DFT results

Task: estimate the r²SCAN+U result for monoclinic Ca3CuNi2(PO4)4 (space group C2/c).
Answer: nearest neighbours (P–O) 1.51 Å, nearest neighbours (Cu–O) 1.93 Å, nearest neighbours (Ni–O) 1.98 Å and nearest neighbours (Ca–O) 2.28 Å

Task: estimate the r²SCAN+U+rVV10 result for orthorhombic Ag2MnBr6 (space group Pnnm).
Answer: plasma frequency 1.01 eV, rms Fermi velocity 1.39 ×10⁵ m/s, resistivity times mean free path 77.5 ×10⁻¹⁶ Ω m², lowest plasma frequency 0.88 eV, highest plasma frequency 1.14 eV and resistivity times mean free path along best axis 64.9 ×10⁻¹⁶ Ω m²

Q: What does r²SCAN+rVV10 give for C3H12GaP (space group P21/m)?
A: The field gradient Vzz (Ga) is 12.0 ×10²¹ V/m², the field gradient's asymmetry (Ga) is 0.11, the quadrupole coupling size (Ga) is 49.4 MHz, the highest NQR line (Ga) is 24.8 MHz, the field gradient Vzz (P) is -6.95 ×10²¹ V/m² and the field gradient's asymmetry (P) is 0.00.

Task: estimate the r2SCAN result for tetragonal Sc5Ni2Bi (space group I4/mcm).
Answer: field gradient Vzz (Ni) -2.96 ×10²¹ V/m², field gradient's asymmetry (Ni) 0.16, quadrupole coupling size (Ni) 11.6 MHz, highest NQR line (Ni) 5.83 MHz, field gradient Vzz (Bi) 0.51 ×10²¹ V/m² and field gradient's asymmetry (Bi) 0.00

Q: What does r²SCAN+rVV10 give for triclinic PtC4O2N2H10Cl2 (space group P-1)?
A: The elastic constant (C44) is 12.9 GPa, the elastic constant (C55) is 7.2 GPa, the elastic constant (C66) is 10.5 GPa, the elastic constant (C14) is -3.3 GPa, the elastic constant (C15) is 0.4 GPa and the elastic constant (C16) is 2.6 GPa.

Q: What does r²SCAN+rVV10 give for tetragonal BaSc2Sb2O (space group P4/mmm)?
A: The mean interband ε2 from 800 to 2500 nm is 8.1.

Q: What does HSE06 give for Cs2SnSbH (space group P21/m)?
A: The computed band gap is 1.01 eV.

Task: estimate the r2SCAN result for V2RhPt8 (space group C2/m).
Answer: mean Bader basin volume (V) 8.9 Å³, mean Bader basin volume (Rh) 13.9 Å³ and mean Bader basin volume (Pt) 16.3 Å³

Task: estimate the r2SCAN result for rhombohedral SrSnB2S6 (space group R-3).
Answer: mean electron mass 0.90 electron masses

Q: What does HSE06 give for trigonal ordered Cs1.5Na0.5ZnCl4 (space group P-3m1)?
A: The computed least direct gap is 6.11 eV and the computed band gap with spin-orbit coupling is 6.07 eV.

Q: What does r²SCAN+U give for BaYbFe4O7 (space group P21)?
A: The effective density of valence states at 300 K is 7.5e+20 per cm³, the distance to the next valence band of its spin is 0.00 eV and the distance to the valence top of the other spin is 0.25 eV.

Task: estimate the r2SCAN result for Zr2O (space group Pnnm).
Answer: nearest neighbours (Zr–O) 2.29 Å

Q: What does r2SCAN give for tetragonal SrPd2In2 (space group I4/mmm)?
A: The width of hyperbolic range is 0.00 eV and the mean interband ε2 from 800 to 2500 nm is 39.

Task: estimate the r2SCAN result for orthorhombic V11Ru (space group Immm).
Answer: computed band gap 0.00 eV

Q: What does r2SCAN give for orthorhombic ScAgZn14 (space group Amm2)?
A: The energy of formation is -0.04 eV per atom.

Task: estimate the r2SCAN result for tetragonal Y5Ag2Bi (space group I4/mcm).
Answer: electrons per atom (filled shells, Bi 6p) 3.8 and band centre from the Fermi level (filled shells, Bi 6p) -2.98 eV

Task: estimate the r²SCAN+rVV10 result for In3Sb (space group Pmmm).
Answer: width of hyperbolic range 0.00 eV and mean interband ε2 from 800 to 2500 nm 85

Task: estimate the r2SCAN result for monoclinic Sr2AgIn3 (space group Cm).
Answer: elastic constant (C11) 66.9 GPa, elastic constant (C12) 29.5 GPa, elastic constant (C13) 21.4 GPa, elastic constant (C22) 81.6 GPa, elastic constant (C23) 30.7 GPa and elastic constant (C33) 70.1 GPa

Q: What does r2SCAN give for tetragonal Cu6TaVS8 (space group P-4m2)?
A: The gap slope with pressure is 16.0 meV/GPa, the computed gap slope with log volume is -0.71 eV and the hydrostatic bulk modulus is 44.3 GPa.

Task: estimate the r²SCAN+rVV10 result for trigonal CdI (space group P-3m1).
Answer: electron density of states mass 0.23 m_e, effective density of conduction states at 300 K 2.7e+18 per cm³, distance to the next conduction band 1.87 eV, hole mass 0.71 m_e, hole density of states mass 2.4 m_e and effective density of valence states at 300 K 9.5e+19 per cm³

Q: What does r²SCAN+rVV10 shifted to the HSE06 gap give for orthorhombic Rb2CdI2Cl2 (space group Ama2)?
A: The onset of direct absorption at 1 per μm is 4.54 eV, the computed onset above band gap is 0.04 eV, the onset of direct absorption at 10 per μm is 4.98 eV, the direct absorption at 589 nm is 0.00 per μm and the efficiency of an ideal solar cell 0.5 μm thick by direct absorption is 0.0 %.

Q: What does HSE06 give for trigonal ZnCo2F6 (space group P-31m)?
A: The computed least direct gap is 4.67 eV.

Q: What does r2SCAN give for TiNi2In5 (space group I4/mmm)?
A: The net moment is 0.00 μB per atom.

Task: estimate the r2SCAN result for orthorhombic K3MoO4F (space group Pnma).
Answer: electrons per atom (filled shells, F 2p) 5.9 and band centre from the valence band top (filled shells, F 2p) -0.59 eV

Q: What does r²SCAN+rVV10 give for tetragonal Rb2BaNp2S7 (space group I4/mmm)?
A: The energy of formation is -1.68 eV per atom.

Task: estimate the r2SCAN result for trigonal LaAg(SeO4)2 (space group P-3m1).
Answer: distance to the next valence band 0.00 eV

Task: estimate the r2SCAN result for tetragonal VRh5Al4 (space group P4/mmm).
Answer: energy of formation -1.00 eV per atom

Q: What does r²SCAN+rVV10 give for AgGe5Te6 (space group C2/m)?
A: The unscreened plasma energy of free electrons is 3.70 eV, the least unscreened plasma energy over polarisations is 3.37 eV, the lowest plasmon is 5.84 eV, the plasmonic quality −ε1/ε2 at 633 nm is 0.27, the sunlight absorbed by an opaque piece is 30 % and the daylight through a 10 nm film is 9 %.

Q: What does r2SCAN give for tetragonal ScHf2InN (space group P4/mmm)?
A: The mean Bader basin volume (Sc) is 11.4 Å³, the mean Bader basin volume (Hf) is 17.0 Å³, the mean Bader basin volume (In) is 29.9 Å³ and the mean Bader basin volume (N) is 12.8 Å³.

Q: What does r2SCAN give for tetragonal CaIrSb2 (space group P4/nmm)?
A: The elastic constant (C11) is 133 GPa, the elastic constant (C12) is 58.5 GPa, the elastic constant (C13) is 37.4 GPa, the elastic constant (C33) is 79.5 GPa, the elastic constant (C44) is 28.2 GPa and the elastic constant (C66) is 65.5 GPa.

Q: What does r2SCAN give for pyrochlore Ca2Sb2O7?
A: The computed least direct gap is 0.56 eV and the computed band gap with spin-orbit coupling is 0.56 eV.
When Ca2Sb2O7 (orthorhombic, Imma) is measured, the band gap is 4.5 eV (powder, UV-vis diffuse reflectance).

Q: What does r2SCAN give for tetragonal ZrRu3Ga2 (space group P4/mmm)?
A: The nearest neighbours (Ru–Ga) is 2.64 Å and the nearest neighbours (Zr–Ru) is 2.75 Å.